DFT results

Ti$_3$Co$_3$GeSi$_2$ (No. 189) was studied in GGA-PBEsol, where its average volume per atom equals 12.8 Å³ per atom. Al$_2$Ga$_4$Se$_3$S$_3$ (No. 8) was studied in DFT-LDA, where its average volume per atom equals 22.4 Å³ per atom. Within GGA-PBEsol, LiI (Fm-3m) is found to have an average volume per atom of 25.7 Å³ per atom. In the lab, it shows a volume of 27.00 Å³/atom (diffraction). body-centered cubic Ru was studied in MACE-MPA-0 (machine-learned potential), where its average volume per atom equals 14.5 Å³ per atom. In the lab, Ru (P63/mmc) shows a volume of 13.55 Å³/atom (diffraction). Within MACE-MPA-0+D3(BJ) (machine-learned potential), ordered Mg$_{0.25}$Zn$_{0.75}$O (No. 38) is found to have an average volume per atom of 12.6 Å³ per atom. Within PBE+D3(BJ), GeAsSe (Pnna) is found to have an average volume per atom of 24.9 Å³ per atom. As measured, it has a volume of 24.94 Å³/atom (diffraction). ZnSiN$_2$ (No. 166) was studied in SevenNet-0+D3(BJ) (machine-learned potential), where its average volume per atom equals 8.6 Å³ per atom. Within GGA-PBEsol, NaFeAs (No. 129) is found to have an average volume per atom of 17.1 Å³ per atom. Mg$_3$HgSTe$_3$ (No. 156) was studied in GGA-PBEsol, where its average volume per atom equals 30.8 Å³ per atom. Within PET-OMAD-S+D3(BJ) (machine-learned potential), chalcopyrite ZnSiAs$_2$ (No. 122) is found to have an average volume per atom of 20.7 Å³ per atom. ordered Sb$_2$Se$_{2.5}$S$_{0.5}$ (No. 31) was studied in MACE-MPA-0+D3(BJ) (machine-learned potential), where its average volume per atom equals 27.0 Å³ per atom. ordered Cd$_{0.25}$Zn$_{0.75}$S (No. 156) was studied in PET-OMat-S+D3(BJ) (machine-learned potential), where its average volume per atom equals 20.8 Å³ per atom. MnFeNi$_2$ (No. 119) was studied in GGA-PBE, where its average volume per atom equals 11.8 Å³ per atom. Hf$_4$Ni$_7$Ge$_6$ (No. 229) was studied in SevenNet-l3i5 (machine-learned potential), where its average volume per atom equals 14.1 Å³ per atom. Within PET-OMat-S (machine-learned potential), Cd$_3$SeS$_2$ (No. 44) is found to have an average volume per atom of 27.3 Å³ per atom. Within rSCAN, AgPb3 (Fm-3m) is found to have an average volume per atom of 27.7 Å³ per atom. CdMg$_5$Se$_6$ (No. 156) was studied in SevenNet-0 (machine-learned potential), where its average volume per atom equals 27.5 Å³ per atom. Within EAM (force field), Ag (No. 229) is found to have an average volume per atom of 17.7 Å³ per atom. Experimentally, Ag (Fm-3m) has a volume of 16.87 Å³/atom (diffraction). Within SevenNet-0 (machine-learned potential), PtMn (No. 123) (remark: not the ground state) is found to have an average volume per atom of 15.2 Å³ per atom. In the lab, it shows a volume of 14.66 Å³/atom (diffraction). PtPdSi$_2$ (No. 6) was studied in PET-OMat-S (machine-learned potential), where its average volume per atom equals 15.2 Å³ per atom. Within GGA-PBE, TaAl$_{12}$ (No. 204) is found to have an average volume per atom of 17.3 Å³ per atom. NaLiSeS (P3m1) was studied in revPBE, where its average volume per atom equals 22.7 Å³ per atom. SrPdPt (Imma) was studied in PET-OMat-S (machine-learned potential), where its average volume per atom equals 20.6 Å³ per atom. Hf$_{12}$CoAgBi$_4$ (No. 189) was studied in MACE-MPA-0 (machine-learned potential), where its average volume per atom equals 21.9 Å³ per atom. Within GGA-PBE, LaYSb$_2$ (No. 166) is found to have an average volume per atom of 32.4 Å³ per atom. Within DFT-LDA, α-GeSe (Pnma) is found to have an average volume per atom of 21.6 Å³ per atom. In experiments on it, the volume is 22.57 Å³/atom (diffraction). ScGaAl$_2$O$_6$ (No. 146) was studied in MACE-MPA-0 (machine-learned potential), where its average volume per atom equals 9.7 Å³ per atom. Within r2SCAN meta-GGA, ordered Ge$_{0.5}$Si$_{0.5}$O$_2$ (No. 31) is found to have an average volume per atom of 8.6 Å³ per atom. InBAsP (Pmn21) was studied in GGA-PBEsol, where its average volume per atom equals 18.7 Å³ per atom. GeCSi$_{10}$ (No. 8) was studied in GFN1-xTB (tight binding), where its average volume per atom equals 20.2 Å³ per atom. MgGeAs2 (I-42d) was studied in GGA-PBEsol, where its average volume per atom equals 24.6 Å³ per atom. CoNiSi$_2$ (No. 4) was studied in GGA-PBE, where its average volume per atom equals 11.1 Å³ per atom.